Calculated properties

Task: estimate the r2SCAN result for BaNi5Ga3 in P4/mbm.
Answer: volume 16.0 Å³ per atom

Task: estimate the r2SCAN result for hafnium titanium oxide (Hf2TiO6) in Pbca.
Answer: volume 10.9 Å³ per atom

Task: estimate the r2SCAN+D4 result for LiUO2(AsO4)·4H2O in P4/n.
Answer: volume 10.7 Å³ per atom
Experiment gives it a volume of 11.02 Å³/atom (diffraction).

Task: estimate the r2SCAN result for OsIr in P4/nmm.
Answer: volume 14.1 Å³ per atom

Q: What does r2SCAN+rVV10 give for NaBiS2 in I41/amd?
A: The volume is 22.9 Å³ per atom.

Task: estimate the r2SCAN result for Ti6Ni17Ge4Si3 in I4mm.
Answer: volume 12.0 Å³ per atom

Q: What does r2SCAN+rVV10 give for silver gold selenide (AgAuSe2) in C2/m?
A: The volume is 22.3 Å³ per atom.

Q: What does r2SCAN give for bismuth scandium oxide (Bi5Sc3O12) in I-43m?
A: The volume is 15.2 Å³ per atom.

Task: estimate the r2SCAN result for zirconium titanium vanadium nitride (Zr2TiVN4) in R-3m.
Answer: volume 10.8 Å³ per atom

Task: estimate the r2SCAN result for Br3Ca4KP2 in R-3m.
Answer: volume 28.5 Å³ per atom

Q: What does r2SCAN give for intermetallic Co5Be4Al in P4/mmm?
A: The volume is 9.2 Å³ per atom.

Task: estimate the HSE06 result for BeGeN2 in Pmc21.
Answer: volume 9.1 Å³ per atom

Q: What does r2SCAN+U give for copper aluminum oxide (CuAl2O4) in I41/amd?
A: The volume is 9.3 Å³ per atom.
When CuAl2O4 (Fd-3m) is measured, the volume is 9.33 Å³/atom (diffraction).

Task: estimate the HSE06+D3 result for anti-CdCl2-type Cs2O in R-3m.
Answer: volume 30.7 Å³ per atom
Experiment gives Cs2O (R-3m) a volume of 33.10 Å³/atom (diffraction).

Q: What does r2SCAN+rVV10 give for Cd2CsCuGa6Sn8Te8 in R-3m?
A: The volume is 36.6 Å³ per atom.

Task: estimate the HSE06 result for Al6C3N2 in R-3m.
Answer: volume 11.2 Å³ per atom
In experiments on it, the volume is 11.08 Å³/atom (diffraction).

Task: estimate the r2SCAN result for intermetallic LuMg2Ni in Cmcm.
Answer: volume 20.7 Å³ per atom

Task: estimate the r2SCAN result for Sc8ThGe2S8 in Cmcm.
Answer: volume 19.4 Å³ per atom

Q: What does r2SCAN give for calcium magnesium germanide (CaMgGe3) in Pm-3n?
A: The volume is 22.1 Å³ per atom.

Task: estimate the r2SCAN result for Ga2LiN4P in I-4.
Answer: volume 10.1 Å³ per atom

Q: What does r2SCAN+rVV10 give for sodium titanium sulfide (NaTiS4) in C2/c?
A: The volume is 22.9 Å³ per atom.

Q: What does r2SCAN give for lanthanum indium titanium oxide (LaInTiO5) in Pnma?
A: The volume is 13.9 Å³ per atom.

Task: estimate the r2SCAN+rVV10 result for aluminum chloride (AlCl2) in Pnna.
Answer: volume 27.4 Å³ per atom

Q: What does r2SCAN+U give for iron rhenium oxide (FeReO5) in P4/n?
A: The volume is 13.2 Å³ per atom.

Q: What does r2SCAN give for AuB6N4 in P-3?
A: The volume is 10.1 Å³ per atom.

Task: estimate the r2SCAN+rVV10 result for As3Ho2O12Tl in Fddd.
Answer: volume 12.8 Å³ per atom

Task: estimate the r2SCAN+D4 result for gallium aluminum selenide (GaAl2Se3) in P-3c1.
Answer: volume 25.0 Å³ per atom

Q: What does r2SCAN give for N4OPY3 in I4/mcm?
A: The volume is 11.9 Å³ per atom.

Task: estimate the r2SCAN result for K2MgSbI in P4/nmm.
Answer: volume 37.1 Å³ per atom

Q: What does r2SCAN+rVV10 give for Cd2Cl2Mg6S7 in Immm?
A: The volume is 19.0 Å³ per atom.

Q: What does r2SCAN give for B2HMoTeTi4 in C2/m?
A: The volume is 12.5 Å³ per atom.

Task: estimate the r2SCAN0 result for BiCa23KO32Zr3 in Amm2.
Answer: volume 14.6 Å³ per atom